orthorhombic InS (Pnnm) by MACE-MPA-0 (machine-learned potential) (remark: without LO-TO splitting) => maximum zone-center phonon frequency (no LO-TO splitting) 304 cm⁻¹; vs lab value: highest zone-centre phonon = 317.6 cm⁻¹ (single crystal, 300 K, Raman scattering)
trigonal FeAl2F9 (P-3m1, #164) by RPBE+U => net magnetization 0.4 μ_B/atom
VTi3Si8 (Pmm2) by PBE+SOC => N(E) within ~0.4 eV of E_F 0.377 states/eV per atom
tetragonal TiAu2 (I4/mmm, #139) by DFT (r2SCAN) => N(E) within ~0.2 eV of E_F 0.443 states/eV per atom, average Fermi velocity 3.213 10⁵ m/s, electron spin polarization in an energy window around E_F 45.61 %, maximum spin magnetic moment on a single atom 0.358 μ_B
hexagonal TaVN2 (P-6, #174), under uniaxial strain of +0.75% in the [1-100] direction by DFT (r2SCAN) => cell parameter a 5.093 angstrom, cell length c 5.559 angstrom, calculated density 10.42 g/cc, average distance from each atom to its closest neighbor 2.038 angstrom, minimum distance from Ta to its nearest neighbors 2.013 angstrom, longest Ta bond length in the first coordination shell 2.123 angstrom
HfSeTe, two-dimensional structure by DFT-PBEsol => cell parameter a 3.791 angstrom, average distance from each atom to its closest neighbor 2.719 angstrom, height difference Δz between the highest and lowest atoms 3.343 angstrom, minimum distance from Te to its nearest neighbors 2.874 angstrom, longest Te bond length in the first coordination shell 2.874 angstrom
rhombohedral Nd2Co5Zn2 (R-3m, #166) by DFT-PBE => cell parameter a 5.131 angstrom, cell length c 37.24 angstrom
rhombohedral Sn5Si3 (R3m, #160) by DFT-PBEsol => calculated density 4.880 g/cc, average distance from each atom to its closest neighbor 2.601 angstrom, cell parameter a 4.329 angstrom, cell length c 42.62 angstrom, mean Sn-site bond distance (CN = 4) 2.679 angstrom
orthorhombic Ga5AlSb6 (C222, #21), (001) in-plane biaxial strain of -1.5% by PET-MAD-S 1.6 (machine-learned potential) => E_strain 2.915 meV per atom, mean in-plane stress (negative in compression) -1.125 GPa
tetragonal Co3Pt2Ni2 (I4/mmm, #139) by DFT-PBE => cell parameter a 2.653 angstrom, cell length c 24.69 angstrom, calculated density 13.08 g/cc, average distance from each atom to its closest neighbor 2.525 angstrom
orthorhombic K2ZnO2 (Immm, #71) by HSE06@PBE => calculated E_g^dir 1.995 eV
trigonal YScInN3 (P3m1, #156) by DFT-PBE => average electron effective mass 0.48 m₀
rhombohedral Ge3Si3N8 (R-3m, #166), (0001) in-plane biaxial strain of +0.5% by DFT-PBE => average electron effective mass 0.35 m₀
trigonal RuCoIr (P3m1, #156) by MACE-MPA-0 (machine-learned potential) (remark: not the ground state; without LO-TO splitting) => maximum zone-center phonon frequency (no LO-TO splitting) 217 cm⁻¹
trigonal Cs2PtC2 (P-3m1, #164), (10-10) in-plane biaxial strain of -0.75% by DFT-PBE => average electron effective mass 0.33 m₀
monoclinic Li2SnMn3O8 (Cc, #9) by DFT (r2SCAN) => maximum spin magnetic moment on a single atom 3.710 μ_B
rhombohedral GaBP2 (R3m, #160), (0001)-plane biaxial strain: -4.5%, cell clamped out of plane by DFT (r2SCAN) => frequency of the lowest Γ-point optical mode (negative values denote imaginary frequencies) 132.5 cm⁻¹
orthorhombic WTeO3Se3 (Cmm2, #35) by DFT (LDA) => V/N 25 Å³/atom
zinc-blende SiGe (F-43m, #216), under uniaxial strain of +1% in the [111] direction by hybrid DFT (HSE06) => calculated E_g^dir 2.447 eV
trigonal In3GaTeSe3 (P3m1, #156), under uniaxial strain of +2% in the [0001] direction by PBE+D3(BJ) => direction-averaged hole mass m_h (harmonic mean) 0.152 m₀, E_strain 1.072 meV per atom, uniaxial stress σ (positive in tension) 0.584 GPa
cubic trititanium aluminide (Ti3Al) (Fm-3m, #225) by MACE-MPA-0 (machine-learned potential) => frequency of the lowest Γ-point optical mode (negative values denote imaginary frequencies) 159.5 cm⁻¹
TiTa5Ru6 (P2/m) by MACE-MPA-0 (machine-learned potential) => frequency of the lowest Γ-point optical mode (negative values denote imaginary frequencies) -72.50 cm⁻¹
orthorhombic Co3NiSi8 (Cmmm, #65) by PW91 => N(E) within ~0.4 eV of E_F 0.291 states/eV per atom
monoclinic In4GeO8 (C2/m, #12) by revPBE+D3 => V/N 14 Å³/atom